First-principles data

compound, symmetry, case, functional, remark, result, lab value
Hf2Ta3Mo3C8, P1, "neutral Mo-on-Ta antisite (site 2 of 3), 32-atom cell, from the pure elements", PET-OMAD-S (machine-learned potential), -, formation enthalpy 1.63 eV, -
Bi2 Hf3 Pd4 Sb2, Fmm2, "neutral missing Pd atom (v_Pd), periodic cell with 33 atoms", r2SCAN, -, average outward relaxation of the first-neighbor shell around the defect -0.130 Å; largest displacement of a host atom 0.193 Å, -
Mg2 Pt1 Si1 Sr1, I4mm, "(1 0 0) facet, 11.0 Å thick film", SCAN+rVV10, -, work function Φ 3.76 eV, -
As3 In8 P1 Sb4, Pmm2, "Si replacing In (Si_In) (site 8 of 8), on 1 of 16 sublattice sites", GAM, doubtful: it includes the strain energy of another functional's geometry, substitutional energy 0.86 eV, -
F6 Mn2 Sr1, C2/m, "(0 1 0) facet, 6.1 Å thick film", PBEsol, not the ground state, calculated band gap 1.92 eV, -
Al3 Ga1 Ge2 W3, C2, "Cd replacing Al (Cd_Al) (next to 3 Ga, 2 Ge and 5 W), on 1 of 9 sublattice sites", HSE06, -, average DOS within approximately ±0.4 eV of the Fermi level 0.221 states/eV per atom, -
O6 Sn1 Sr1 Te1, P312, "(112̄0) facet, 10.7 Å thick film", r2SCAN, -, IP 7.05 eV, -
GeS, Amm2, "Sb substituting for Ge (4-fold site), 1 in 12", rVV10, -, average DOS within approximately ±0.4 eV of the Fermi level 0.163 states/eV per atom, -
famatinite Cu₃SbS₄, -, "Cr replacing Sb (Cr_Sb), on 1 of 4 sublattice sites", r2SCAN, -, average DOS within approximately ±0.4 eV of the Fermi level 0.410 states/eV per atom; spin polarization near the Fermi level 10.38 %; total magnetic moment per cell 1.698 Bohr magnetons; largest on-site spin moment 2.288 Bohr magnetons, -
Al3 As3 In1 P1, P3m1, "(112̄0) facet, 4.0 Å thick film", PBEsol, -, IP 5.70 eV, -
Au1 La2 Rh2, P4/mbm, "(1 0 0) facet, 3.7 Å thick film", HSE06, -, calculated band gap 0.00 eV, -
Cd1 Cu2 Ge1 Se4, Pmn2₁, -, PBE0, doubtful, calculated largest spacing between adjacent energy levels near the Fermi level 1.579 eV, "band gap 1.27 eV (powder, external quantum efficiency edge)"
In1 Se4 Y5, I4/m, "neutral missing Y atom (v_Y) (next to 1 In and 5 Se), periodic cell with 30 atoms", r2SCAN, -, average DOS within approximately ±0.4 eV of the Fermi level 0.295 states/eV per atom, -
stannite Cu₂HgSnS₄, -, "Ge replacing Sn (Ge_Sn), on 1 of 4 sublattice sites", r2SCAN, -, a-axis lattice constant 5.569 Å; cell parameter along the c axis 10.82 Å; ⟨d⟩ from the doped site to its 4 NNs 2.270 Å; volume change per atom -1.728 %, -
Al1 Cu1 Zn2, Pmmn, -, MACE-MPA-0 (machine-learned potential), -, "G_VRH 27.37 GPa; aggregate Young's modulus Y (VRH) 74.07 GPa; Poisson's ratio (Hill) 0.353; speed of sound (longitudinal, polycrystalline) 4.274 km s⁻¹; polycrystalline transverse sound velocity 2.035 km s⁻¹; θD from elastic constants 283.4 K", -
Al4 O7 Zn1, C2/c, "neutral missing Al atom (v_Al) (site 2 of 2), 48-atom supercell, referenced to the pure elements", MACE-MPA-0 (machine-learned potential), -, formation enthalpy 11.84 eV, -